Benchmark for Fe3(PO4)2(OH)3 (Pbcn)

Density: measured: 3.35 g/cm³ (kryzhanovskite, calculated from X-ray cell) | calculated: r2SCAN+U 3.62 g/cm³
Volume: measured: 9.81 Å³/atom (diffraction) | calculated: r2SCAN+U 9.86 Å³/atom